Simulation summary

Ga2V8C3N3 (space group P-3m1, No. 164), B_C (site 1 of 2), x_B = 11.1% | r2SCAN | a 2.924 Å | lattice constant c 22.23 Å | mean dopant-site bond length (CN = 6) 2.119 Å | change in cell volume per atom 0.292 %
NbTi2HfN4 (space group P4mm, No. 99), Cr_Ti (site 1 of 2), 1 out of 8 | PBEsol | a 3.071 Å | lattice constant c 8.624 Å | mean dopant-site bond length (CN = 6) 2.121 Å | change in cell volume per atom -0.477 %
CoTa2 (space group I4/mcm, No. 140), Si_Co, 1 out of 8 | r2SCAN | a 6.104 Å | lattice constant c 4.967 Å | mean dopant-site bond length (CN = 10) 2.613 Å | change in cell volume per atom 0.835 %
chalcopyrite copper aluminum ditelluride | HSE06 | a 6.070 Å | lattice constant c 12.01 Å | ρ_calc 5.189 g/cm³ | nearest-neighbor distance averaged over all atoms 2.613 Å | Cu–neighbour distance averaged over the 4 closest atoms 2.606 Å [measured: a = 5.976, c = 11.8 Å (chalcopyrite, 298 K), density = 5.47 g/cm³ (chalcopyrite, 298 K)]
L21 AlCo2Nb, Cd_Co, x_Cd = 12.5% | PBEsol | a 5.985 Å | mean dopant-site bond length (CN = 8) 2.674 Å | change in cell volume per atom 4.909 %
Zn6AgTi (space group P4/mmm, No. 123), Al_Zn (next to 2 Ag, 2 Ti and 8 Zn), 1 out of 24 | r2SCAN | a 4.088 Å | lattice constant c 7.063 Å | mean dopant-site bond length (CN = 12) 2.776 Å | change in cell volume per atom 0.369 %
NbPtCu4 (space group F-43m) | r2SCAN | a 6.759 Å | ρ_calc 11.66 g/cm³ | nearest-neighbor distance averaged over all atoms 2.525 Å | Cu–neighbour distance averaged over the 6 closest atoms 2.390 Å
rhombohedral barium bismuthate, Pd_Bi (site 2 of 2), 1 out of 8 | r2SCAN | a 6.108 Å | lattice constant c 14.88 Å | mean dopant-site bond length (CN = 6) 2.083 Å | change in cell volume per atom -3.330 %
calcium nickel nitride (CaNiN) (space group P4_2/mmc, No. 131), Co_Ni, 1 out of 8 | r2SCAN | a 3.531 Å | lattice constant c 7.027 Å | mean dopant-site bond length (CN = 2) 1.750 Å | change in cell volume per atom 0.237 %
NiRh2LaB (space group P2/m, No. 10), Fe_Ni, 1 out of 6 | r2SCAN | a 4.094 Å | b 4.264 Å | lattice constant c 4.263 Å | mean dopant-site bond length (CN = 2) 2.054 Å | change in cell volume per atom 0.373 %
ordered Mg0.25Cd0.25Zn0.5O (space group Pm, No. 6), N_O (next to 2 Cd, 1 Mg and 1 Zn), x_N = 12.5% | r2SCAN | a 5.396 Å | b 3.260 Å | lattice constant c 5.898 Å | mean dopant-site bond length (CN = 4) 2.071 Å | change in cell volume per atom 0.651 %
Al4PAsSb2 (space group R3m) | r2SCAN | a 4.156 Å | lattice constant c 40.84 Å
Ir8Ca8SO27 (space group C2, No. 5) | r2SCAN | a 10.30 Å | b 10.20 Å | lattice constant c 10.31 Å
NiIr2La2 (space group C2/m, No. 12) | r2SCAN | a 7.106 Å | b 8.653 Å | lattice constant c 4.277 Å
CrB-type niobium monoboride, Zn_Nb, 1 out of 14 | r2SCAN | a 3.306 Å | b 8.741 Å | lattice constant c 3.144 Å | mean dopant-site bond length (CN = 7) 2.476 Å | change in cell volume per atom -0.542 %
Hf2TiRh2NiAl3 (space group Amm2) | r2SCAN | a 3.179 Å | b 12.40 Å | lattice constant c 7.203 Å
macedonite (lead titanate), Pt_Ti, 1 out of 6 | r2SCAN | a 3.904 Å | lattice constant c 4.175 Å | mean dopant-site bond length (CN = 5) 1.997 Å | change in cell volume per atom -3.920 %
FeTeSe (space group P2/m, No. 10), Cl_Se, 1 out of 8 | PBEsol | a 5.050 Å | b 3.687 Å | lattice constant c 5.946 Å | mean dopant-site bond length (CN = 3) 2.408 Å | change in cell volume per atom 0.553 %
IrGeP (space group Pmn2_1, No. 31) | r2SCAN | a 2.905 Å | b 5.387 Å | lattice constant c 6.102 Å | ρ_calc 10.29 g/cm³ | nearest-neighbor distance averaged over all atoms 2.358 Å | smallest interatomic separation 2.349 Å
NiIrSr2 (space group R3m, No. 160), Pd_Ir, 1 out of 7 | r2SCAN | a 4.191 Å | mean dopant-site bond length (CN = 3) 2.508 Å | change in cell volume per atom 0.305 %
CsSrCO3F (space group Amm2) | r2SCAN | a 4.947 Å | b 5.370 Å | lattice constant c 9.302 Å
Ga12PdGd4 (space group Im-3m, No. 229), Sn_Ga (9-fold site), 1 out of 24 | PBEsol | a 8.581 Å | mean dopant-site bond length (CN = 9) 2.963 Å | change in cell volume per atom 1.523 %
Bi2SmO4Br (space group P4/mmm, No. 123) | PBEsol | a 3.891 Å | lattice constant c 9.161 Å [measured: a = 3.908, c = 9.194 Å (diffraction)]
Tl3Au3Ba (space group Pmmn, No. 59) | r2SCAN (remark: doubtful: two programs disagree under PBEsol) | a 4.730 Å | b 8.293 Å
AlGa6P4As3 (space group Imm2, No. 44), Sn_P (site 2 of 4), 1 out of 8 | r2SCAN | a 3.935 Å | b 3.935 Å | lattice constant c 39.60 Å | mean dopant-site bond length (CN = 4) 2.580 Å | change in cell volume per atom 2.721 %
Sr7H12Br2 (space group P-6, No. 174) | HSE06 | a 10.04 Å | lattice constant c 4.005 Å
ScGe2BiSe5 (space group P3m1, No. 156) | r²SCAN+rVV10 | a 3.890 Å | lattice constant c 17.39 Å
Mo2BaF8 (space group Immm, No. 71) | HSE06 (remark: not the ground state) | a 4.122 Å | b 8.484 Å | lattice constant c 9.486 Å | ρ_calc 4.818 g/cm³ | nearest-neighbor distance averaged over all atoms 2.107 Å | smallest interatomic separation 2.000 Å
Ag3PSe4 (space group Pmn21) | r2SCAN | a 7.962 Å | b 7.340 Å | lattice constant c 6.674 Å
GaHf2N (space group R3m, No. 160) | r2SCAN | a 3.192 Å | lattice constant c 20.98 Å | ρ_calc 11.86 g/cm³ | nearest-neighbor distance averaged over all atoms 2.395 Å | smallest interatomic separation 2.221 Å
Pd2Ca5 (space group P-1, No. 2), Ti_Ca (4-fold site), 1 out of 20 | r2SCAN | a 6.591 Å | b 7.621 Å | lattice constant c 8.887 Å | mean dopant-site bond length (CN = 4) 2.614 Å | change in cell volume per atom -2.508 %
Zn6AuMn (space group P4/mmm, No. 123), Ni_Au, 1 out of 4 | r2SCAN | a 3.947 Å | lattice constant c 7.230 Å | mean dopant-site bond length (CN = 12) 2.648 Å | change in cell volume per atom -1.889 %